DFT results

At the LAK level, a neutral Na-on-As antisite (next to 4 Li and 2 Na) in Cs2NaLi3As2 [Pm] (32-atom cell) shows a M_tot per cell of 2 μB and a maximum local spin moment of 0.033 μB.
According to vdW-DF2, Ba3LaS4 [P2/c] (remark: doubtful: it includes the strain energy of another functional's geometry) has a formation energy of -2.45 eV per atom.
According to DFT-PBEsol, YZrZn2 [P4/mmm] has a bulk elastic modulus of 88 GPa.
At the DFT-r2SCAN level, a germanium-for-gallium substitution (site 3 of 4) in ordered GaP0.5As0.5 [P1] (+2% biaxial strain in the (010) plane (cubic {110}), 1 in 16 substituted) shows a computed maximum bandgap in the neighbourhood of the Fermi energy of 0.948 eV and a computed occupied-unoccupied gap of 0.000 eV. Experiment gives undoped GaP0.5As0.5 (alloy, F-43m) a band gap of 2.0 eV (300 K).